According to DFT-r2SCAN, Zr5CTe3 (C2/m) has a total magnetic moment per atom of 0.00 μB per atom.
According to PET-MAD, on structures that it relaxed and DFT didn't, the (112) surface of TaNi5Be2 (P4/mmm) (remark: on (112), nearest to Ni) has an energy barrier for dissociating gaseous N$_{2}$ on the surface from a machine learning force field (MLFF), with structures optimised by the same model of 0.28 eV, an activation energy for N$_{2}$* dissociation (ML potential energies and geometries) of 0.72 eV, a N$_{2}$ dissociation TS energy from a machine-learning potential on structures it optimized of 0.28 eV and a MLIP energy of adjacent coadsorbed N$_{2}$ fragments (MLIP-relaxed structures) of -0.36 eV.
According to the study of a defect in HSE06 (with r2SCAN+rVV10's lattice and size correction), interstitial H in GaB4As5 (I-4) has a HSE06 donor charge transition level below the conduction band minimum of 1.11 eV, a HSE06 defect acceptor level above the VBM of 0.86 eV, an ionisation energy of the defect's deepest level with respect to the nearer band edge (HSE06) of 0.86 eV and a H⁺ interstitial formation energy at the valence band edge with respect to gas-phase H$_{2}$ (HSE06 hybrid functional) of 1.87 eV.
At the r2SCAN+rVV10 level, orthorhombic silver telluride (Ag$_{2}$Te) (P2$_{1}$2$_{1}$2$_{1}$) shows a ρ of 8.45 g/cm^3, an energy relative to competing phases of -31 meV/atom, a cohesive energy of 3.03 eV per atom and a D(E$_{F}$) of 0.01 per eV per atom. As measured, Ag2Te (P21/c) has a cohesive energy of 2.82 eV per atom (heats of formation). As measured, Ag2Te (hessite, P21/c) has a density of 8.5 g/cm³.
At the r2SCAN, against HSE06's band edges level, Be on B's site in Na2B7C2N4H3 (Pm) shows a donor transition level below the conduction band minimum of 2.02 eV, an acceptor energy level E$_{A}$ measured from the top of the valence band of 0.72 eV and a deepest defect level measured from the nearest band edge of 0.72 eV.
At the r2SCAN+rVV10 level, ilmenite-type zinc metagermanate (R$\bar{3}$) shows a ρ of 6.30 g/cm^3, an energy relative to competing phases of 13 meV/atom and a cohesive energy of 4.65 eV per atom.
At the r2SCAN+U level, triclinic Mn$_{8}$Sb$_{16}$O$_{33}$ (P1) (remark: the magnetic order is undecided) shows a site magnetic moment (max.) of 4.19 μB, a net magnetization of 0.23 T and a magnetic energy difference ΔE = E$_{other}$ − E$_{FM}$ (lowest-energy other order) of -15 meV per magnetic atom.
According to DFT-r2SCAN, orthorhombic BaSrTh$_{2}$Sc$_{4}$Pt$_{2}$Ge$_{2}$N$_{2}$ (Pmma) has a compression modulus of 70 GPa.
According to r2SCAN+rVV10, a neutral Mg vacancy in Li2MgSe2 (P42/nmc) has a change in total supercell magnetisation on introducing a vacancy of 0.00 μB.
According to r2SCAN+rVV10, monoclinic In$_{2}$GeTe$_{6}$ (C2/c) has a total magnetic moment per atom of 0.00 μB per atom.
According to DFT-r2SCAN, the (11$\bar{2}$0) surface plane of rhombohedral Ag$_{2}$Ta$_{4}$O$_{11}$ (R$\bar{3}$c) has an IP of 6.34 eV.
According to DFT-r2SCAN, tetragonal yttrium tantalate (YTaO$_{4}$) (I4$_{1}$/amd) has an atomic volume of 14.6 Å³/atom. When YTaO4 (P2/c) is measured, the volume is 12.22 Å³/atom (diffraction).
According to DFT-HSE06, Ca5Sn2As6 (C2/m) has a calculated band gap of 1.32 eV.
At the r2SCANh level, monoclinic TlCuZn$_{14}$S$_{16}$ (Cm) shows a ρ of 4.42 g/cm^3.
At the r2SCAN+rVV10 level, NdAsSe (Pnma) shows an atomic volume of 24.1 Å³/atom.
According to DFT-r2SCAN, rhombohedral CoTaN$_{2}$ (R$\bar{3}$m) has an E$_{form}$ of -0.61 eV per atom.